DFT results

CsZn4P2As (space group P4/mmm) by DFT-PBEsol => ΔHf -0.3 eV atom⁻¹
AsHf4N2Sb (space group P-6m2) by DFT-PBEsol (remark: without LO-TO splitting) => highest Γ-point phonon frequency 493 cm⁻¹
wolframite nickel tungstate, -1% biaxial strain in the (001) plane by SevenNet-0 (machine-learned potential) (remark: not the ground state) => volume 11 A^3/atom [lab value: unstrained NiWO4 (P2/c): volume = 10.65 Å³/atom (diffraction)]
O6SnSr2Ti (space group I4/m) by PBEsol+U+D3(BJ)-ATM => static εr 26
HfIr2In (space group P4/mmm) by HISS+SOC => density of states within about 0.2 eV of the Fermi energy 0.231 states/eV per atom, ⟨vF⟩ 7.996 10⁵ m/s
Co3Fe2Pt (space group P4mm) by BLYP => total magnetic moment per atom 1.8 Bohr magnetons per atom
AgAu3Li4S4 (space group C2/m) by DFT-PBEsol => orientationally averaged effective hole mass (harmonic average) 0.408 m_0, Voigt–Reuss–Hill shear modulus 11.34 GPa, modulus of elasticity (Hill average) 31.17 GPa, ω_max(Γ) of the simulation cell 402.9 cm⁻¹, energy relative to the composition-weighted average of LiAgS and LiAuS in their Cmme forms -2.348 meV atom⁻¹, Poisson's ratio from the Hill-averaged bulk and shear moduli 0.374
AsMgSbSn (space group R3m) by DFT-HSE06 => computed lowest direct band-gap energy E_dir 0.622 eV, orientationally averaged effective hole mass (harmonic average) 0.148 m_0
HfNi (space group P4/nmm) by DFT-HSE06 => computed energy band gap 0.0 eV
H6Rb3Rh (space group Fm-3m), -2.4% uniaxial strain along [110] by DFT-r2SCAN (remark: without LO-TO splitting) => highest Γ-point phonon frequency 1947 cm⁻¹
Sb2Sc3Se (space group P-3m1) by DFT-PBEsol => softest optical mode frequency at q = 0 (negative if unstable) 97.52 cm⁻¹, ρab (phonon-limited, 300 K) 26.74 uOhm cm, 300 K lattice-scattering resistivity along c 45.89 uOhm cm, electron-phonon coupling strength λ 0.257, electronic MFP λe (T = 300 K) 7.872 nm
PScSeZr (space group R3m) by DFT-HSE06 (remark: doubtful: it includes the strain energy of another functional's geometry) => ΔHf -1.6 eV atom⁻¹
ordered Mg0.25Hg0.25Zn0.5S (space group R3m), +1.2% biaxial strain in the (0001) plane by DFT-PBEsol => computed lowest direct band-gap energy E_dir 0.883 eV
ReV3 (space group P4/mmm) by mBEEF => ΔHf -0.3 eV atom⁻¹
AlFe2Ni2 (space group R-3m) by SevenNet-0 (machine-learned potential) => volume 12 A^3/atom
CdInRh2 (space group Fm-3m) by DFT-PBEsol => volume 16 A^3/atom